We ran r²SCAN on MnTa₂ [I4/mmm] (remark: without LO-TO splitting) and found that its highest zone-center phonon frequency is 267 cm-1.

We ran r²SCAN on Hg₄SSeTe₂ [I4̄2m] (uniaxially strained by +2.4% along [110], zero transverse strain) (remark: without LO-TO splitting) and found that its highest zone-center phonon frequency is 218 cm-1.

We ran HSE06 on SrRuIrSe6 [P312] (remark: without LO-TO splitting) and found that its highest zone-center phonon frequency is 233 cm-1.

When SnCuRhTi [F4̄3m] is calculated with vdW-DF2 (remark: without LO-TO splitting), the highest zone-center phonon frequency is 169 cm-1.

We ran r2SCAN+D3(BJ) on Li₂H₄O₂BrI [Pmm2] (-1% uniaxial strain parallel to [001]) (remark: without LO-TO splitting) and found that its highest zone-center phonon frequency is 3566 cm-1.

We ran optPBE-vdW on Cd3ZnSe2Te2 [R3m] (remark: without LO-TO splitting) and found that its highest zone-center phonon frequency is 182 cm-1.

We ran PET-OMAD-S (machine-learned potential) on AlGaMg [Imma] (remark: without LO-TO splitting) and found that its highest zone-center phonon frequency is 384 cm-1.

When NaBiHf2O6 [R3] (+3% uniaxial strain along [11-20]) is calculated with r²SCAN (remark: without LO-TO splitting), the highest zone-center phonon frequency is 791 cm-1.

We ran SevenNet-0 (machine-learned potential) on Al₂Ga₃P₂Sb₃ [R3m] (using the Ga₃Al₂As₂Sb₃ cell parameters) (remark: without LO-TO splitting) and found that its highest zone-center phonon frequency is 386 cm-1.

We ran HSE06 on TiWSi₂ [Imm2] (remark: without LO-TO splitting) and found that its highest zone-center phonon frequency is 454 cm-1.

When AlCo₃Sc₂ [R3̄m] is calculated with PBEsol (remark: without LO-TO splitting), the highest zone-center phonon frequency is 448 cm-1.

We ran r²SCAN on BaNi2Pb2O7 [I4/mmm] (remark: not the ground state; without LO-TO splitting) and found that its highest zone-center phonon frequency is 645 cm-1.

When ordered Zr₀.₅Ti₀.₅S₂ [P2/m] is calculated with r2SCAN+D3(BJ) (remark: without LO-TO splitting), the highest zone-center phonon frequency is 355 cm-1.

We ran r²SCAN on D019 Ir₃Mo (-1.2% isotropic strain within the (112̄0) plane) (remark: without LO-TO splitting) and found that its highest zone-center phonon frequency is 233 cm-1.

When Sb₄AlNAs₄ [I4̄] is calculated with PET-OMAD-S (machine-learned potential) (remark: without LO-TO splitting), the highest zone-center phonon frequency is 376 cm-1.

We ran r²SCAN on CrTa₃ [Immm] (remark: without LO-TO splitting) and found that its highest zone-center phonon frequency is 250 cm-1.

When ordered La₂Se₂.₅S₀.₅ [Pm] is calculated with PET-MAD-S 1.6 (machine-learned potential) (remark: without LO-TO splitting), the highest zone-center phonon frequency is 267 cm-1.

We ran PBEsol on Mg₂RbCsSb₂ [P4mm] (remark: without LO-TO splitting) and found that its highest zone-center phonon frequency is 255 cm-1.

We ran r2SCAN+D3(BJ)-ATM on BaC₂ (barium carbide) [C2/m] (remark: without LO-TO splitting) and found that its highest zone-center phonon frequency is 1905 cm-1. Experiment gives BaC2 (I4/mmm) a highest zone-centre phonon of 1832 cm⁻¹ (powder).

When GaAuMg [F4̄3m] is calculated with LDA (remark: without LO-TO splitting), the highest zone-center phonon frequency is 246 cm-1.

When GaIrBe₄ [F4̄3m] is calculated with PET-OMAD-S (machine-learned potential) (remark: without LO-TO splitting), the highest zone-center phonon frequency is 768 cm-1.

When AgLaMgP₂ [P3m1] is calculated with PET-OMAD-S (machine-learned potential) (remark: without LO-TO splitting), the highest zone-center phonon frequency is 308 cm-1.

We ran r²SCAN on Mg4Au4GaSn3 [P-43m] (on the lattice of Mg4Au4Al3Ga) (remark: without LO-TO splitting) and found that its highest zone-center phonon frequency is 281 cm-1.

When AgNCO [Cmcm] (-1% biaxial strain in the (100) plane) is calculated with rVV10 (remark: without LO-TO splitting), the highest zone-center phonon frequency is 2092 cm-1.